{"formula": "Ga3AlP2Bi2", "sg": "Amm2", "xc": "HSE06", "remark": "doubtful: it includes the strain energy of another functional's geometry", "formation energy [eV per atom]": -0.18}
{"formula": "NaTlSeS2", "sg": "Cc", "xc": "PBEsol", "hole mass (harmonic mean over directions) [m_e]": 0.610, "shear modulus (Hill average) [GPa]": 9.40, "Young's modulus (Hill average) [GPa]": 24.58, "highest zone-centre vibration of the computed cell [cm⁻¹]": 438.2, "energy of mixing from NaTlS3 and NaTlSe3 in the Cm structure [meV/atom]": 16.90, "Poisson's ratio (Hill average)": 0.307}
{"formula": "Na2ZrO3", "sg": "Cmmm", "xc": "r2SCAN", "formation energy [eV per atom]": -2.78, "observed": "Na2ZrO3 (C2/c): formation enthalpy = -1686 kJ/mol, or -2.913 eV/atom (powder, 298.15 K, hydrofluoric-acid solution calorimetry)"}
{"formula": "BeZn4SSe4", "sg": "R3m", "xc": "HSE12s", "volume [Å³ per atom]": 21.3}
{"formula": "InGaAs2", "sg": "Pmn2_1", "xc": "r2SCAN", "density [g/cm³]": 5.443, "mean distance to the nearest neighbour [Å]": 2.498, "lattice constant a [Å]": 4.143, "lattice constant b [Å]": 7.226, "lattice constant c [Å]": 6.815, "mean distance from the As site to its 4 nearest neighbours [Å]": 2.552}
{"formula": "CsKAuAs", "sg": "Ama2", "case": "constrained to the RbKAuAs lattice", "xc": "HSE06", "mean distance to the nearest neighbour [Å]": 2.976, "mean distance from the Cs site to its 15 nearest neighbours [Å]": 3.815}
{"formula": "SrMgAgSn2", "sg": "I-4m2", "case": "uniaxial [001] strain of -3%", "xc": "WC", "density of states within about 0.2 eV of the Fermi level [states/eV per atom]": 0.233}
{"formula": "Hf3GeO8", "sg": "Pmmm", "xc": "PET-OMAD-S (machine-learned potential)", "volume [Å³ per atom]": 11.7}